AuCu3-type LuPd$_3$ | GGA-PBE | density of states within about 0.2 eV of the Fermi level 0.565 states/eV per atom | mean Fermi velocity 4.153 10⁵ m/s | shear modulus (Hill average) 58.65 GPa | Young's modulus (Hill average) 153.7 GPa | elastic constant C11 186.8 GPa | elastic constant C12 109.0 GPa
LuYGa2O6 [Imm2], fixed LuYAl2O6 cell | r²SCAN (remark: doubtful) | hole mass (harmonic mean over directions) 0.870 m_e
indium gallium aluminum nitride (InGaAl2N4) [No. 82], +1.2% uniaxial strain parallel to [100] | DFT-LDA (remark: without LO-TO splitting) | top optical phonon 718 cm⁻¹
Os4Hg3Si3 [C2/m] | revTPSS (remark: doubtful: it includes the strain energy of another functional's geometry) | energy of formation 0.15 eV per atom
trigonal Ge$_2$VSbSe$_5$ [P3m1] | HSE03 | largest spin moment on one atom 2.017 μB
monoclinic Ga$_2$Al$_2$N$_3$As [Pm], +2% [100] uniaxial strain | PET-OMAD-S (machine-learned potential) | volume 13.5 Å³ per atom
Ni2Cu2N [P4/mmm], +1.6% uniaxial strain along [110] | GGA-PBE | net moment 0.08 μB per atom
4H-elemental silicon [P6$_3$/mmc] | DFT-LDA | shear modulus (Hill average) 64.52 GPa | Young's modulus (Hill average) 158.4 GPa | elastic constant C11 191.2 GPa | elastic constant C12 57.33 GPa | elastic constant C13 40.68 GPa [experiment: Si (Fd-3m): shear modulus = 65 GPa (single crystal, approximate), Young's modulus = 160 GPa (300 K, nominal value)]
monoclinic Au$_3$InSb [P2/m], +3% strain along [001], no Poisson relaxation | vdW-DF-cx | calculated band gap 0.00 eV
MnP-type NiSi [Pnma], at 15 GPa | PBE+rVV10L | density of states within about 0.2 eV of the Fermi level 0.224 states/eV per atom
LiAgGa2 [Fm-3m] | SevenNet-l3i5 (machine-learned potential) | volume 17.2 Å³ per atom
Cu [Fm-3m] | GGA-PBEsol | volume 11.3 Å³ per atom [experiment: volume = 11.81 Å³/atom (diffraction)]